DFT results

According to LDA, substitutional Bi on the Sb site in MgCuSb (space group Cmc21) (substituted fraction x = 1/8) (remark: doubtful: it includes the strain energy of another functional's geometry) has a substitutional energy of 0.6 eV.
At the PBEsol level, substitutional Hf on the vanadium site in K2VFCl4 (space group P4/mmm) (substituted fraction x = 1/4) shows a density of electronic states g(E) within roughly 0.4 eV on either side of the Fermi level of 0.280 states/eV per atom, a spin polarization P close to the Fermi level of 99.99 %, a total magnetic moment per cell of 7 μB and a largest on-site spin moment of 1.815 μB.
At the HISS level, Sc2Rh4Zn2B (space group I4/mmm) shows a theoretical E_gap of 0.0 eV.
According to EV93, Hf substituting for Ti (next to 3 Al, 12 Mn and 1 Ti) in Ti3Mn8Al (space group P3m1) (1 in 9) has a density of electronic states g(E) within roughly 0.4 eV on either side of the Fermi level of 1.137 states/eV per atom.
At the BEEF-vdW level, the (110) surface of Ca2Ni3O8 (space group C2/m) (5.0 Å film) (remark: doubtful: it includes the strain energy of another functional's geometry) shows a surface energy of 1.0 J/m^2.
At the LDA level, ZrO2 (space group P42/nmc) shows a volume per atom of 11 Å³ per atom. When it is measured, the volume is 11.13 Å³/atom (diffraction).
According to r2SCAN+SOC, substitutional Sb on the Sn site in Ag6InSn (space group P-6m2) (substituted fraction x = 1/6) has a density of electronic states g(E) within roughly 0.4 eV on either side of the Fermi level of 0.279 states/eV per atom.
According to r2SCAN+rVV10, Zr3PtNi2Zn3 (space group P-62m) has a density of electronic states g(E) within roughly 0.2 eV on either side of the Fermi level of 0.651 states/eV per atom.
According to optPBE-vdW, substitutional Sb on the Se site (site 6 of 6) in ordered In0.875Ga0.125Te0.25Se0.75 (space group Pm) (substituted fraction x = 1/12) has a theoretical energy separation between the highest filled and lowest empty states of 0.000 eV.
According to PBEsol, HfPdCuGa (space group F-43m) has a formation energy of -0.5 eV/atom.
At the HSE06 level, a neutral O interstitial defect in IrRh8 (space group I4/mmm) (in the iridium-rich limit, using a cell of 27 atoms) (remark: doubtful: it includes the strain energy of another functional's geometry) shows an E_form of 1.3 eV.
At the LDA level, GaAlSe3 (space group R3c) (remark: doubtful: it includes the strain energy of another functional's geometry) shows a formation energy of -0.6 eV/atom.
According to N12, Zr3Fe2Cu (space group P4/mmm) has a reflectivity at 589 nm of 56.06 %, a real part of the complex refractive index at 589 nm of 3.351, a k at 589 nm of 3.402, a real part of the complex refractive index at 193 nm of 0.950 and a k at 193 nm of 2.415.
At the HSE06 level, a two-dimensional structure of ZnIn2S4 (remark: doubtful) shows a theoretical largest energy gap near the Fermi level of 0.317 eV.
At the PBEsol level, Ni2AuIn2 (space group P4/mbm) shows a density of electronic states g(E) within roughly 0.2 eV on either side of the Fermi level of 0.516 states/eV per atom, a Hill shear modulus of 37.56 GPa, a Young's modulus (Voigt–Reuss–Hill average) of 102.8 GPa, a c11 of 187.6 GPa, a c12 of 117.9 GPa and a c13 of 121.0 GPa.
At the PBEsol level, substitutional Zr on the Sc site in Sc2NbSi2 (space group P4/mbm) (substituted fraction x = 1/12) shows a density of electronic states g(E) within roughly 0.4 eV on either side of the Fermi level of 0.766 states/eV per atom.
At the r2SCAN+D3(BJ) level, substitutional In on the Mg site in MgRhSb (space group F-43m) (substituted fraction x = 1/8) shows a substitutional energy of 0.4 eV.
At the PBEsol level, a neutral missing Al atom (site 1 of 2) in PdAl3 (space group Pnma) (32-atom supercell) shows a density of electronic states g(E) within roughly 0.4 eV on either side of the Fermi level of 0.308 states/eV per atom.
At the HISS level, substitutional Ag on the Al site in Ti2AlN MAX phase (Ag doping level: 12.5%) shows a density of electronic states g(E) within roughly 0.4 eV on either side of the Fermi level of 0.320 states/eV per atom.
According to HSE06, a (001) slab of SrCa2Ir (space group Cmcm) (13.8 Å thick) (remark: doubtful: it includes the strain energy of another functional's geometry) has a surface energy of 0.4 J/m^2.
At the PBEsol level, a neutral missing Ga atom (site 2 of 2) in BaGa2SiSe6 (space group P1) (30-atom supercell) shows a total magnetic moment per cell of 1 μB and a largest on-site spin moment of 0.297 μB.
According to r²SCAN, the (101) surface of CsCuF3 (space group P4/mbm) (11.7 Å film) (remark: doubtful) has a surface energy of 0.4 J/m^2.
At the PBEsol+D3(BJ) level, a neutral Ba interstitial in Ba2CdSe2F2 (space group P-4m2) (28-atom cell, from the pure elements) (remark: doubtful: it includes the strain energy of another functional's geometry) shows an E_form of -0.7 eV.
According to r²SCAN, substitutional Ni on the Co site in beta-CoAl (substituted fraction x = 1/16) has a density of electronic states g(E) within roughly 0.4 eV on either side of the Fermi level of 0.496 states/eV per atom.